Benchmark for CrUS3 (Pnma)

Volume
- calculated, r2SCAN: 19.79 Å³/atom
- experiment: 19.32 Å³/atom (diffraction)

Density
- calculated, r2SCAN: 6.48 g/cm³
- experiment: 6.5 g/cm³ (ScYS3 type, single crystal, directly measured, not X-ray density)